| formula | symmetry | method | cell volume per atom [Å^3/atom] | measured |
|---|---|---|---|---|
| Sc5CoRh2 | Pbam, no. 55 | r2SCAN | 18 | - |
| CuAuF5 | C2/c | r2SCAN+rVV10 | 13 | CuAuF5 (P-1): volume 13.74 Å³/atom (diffraction) |
| SrCo2Ga | R-3m | r2SCAN | 20 | - |
| Sc2NiIn | P4/mmm, no. 123 | r2SCAN | 19 | - |
| TiVRuSn | F-43m | r2SCAN | 16 | - |
| TlAc4I5 | C2/m, no. 12 | r2SCAN+rVV10 | 44 | - |
| Co3Ga2Al | P4/mmm, no. 123 | r2SCAN | 12 | - |
| CuZrTiSe4 | Imma, no. 74 | r2SCAN | 22 | - |
| Sr4Ti3NbO12 | Im-3m, no. 229 | r2SCAN+U | 12 | - |
| NpIBr6 | C2/m, no. 12 | r2SCAN+rVV10 | 39 | - |
| Zr7In3 | C2/m, no. 12 | r2SCAN | 22 | - |
| ZrFe5Si3 | P4/mmm, no. 123 | r2SCAN | 13 | - |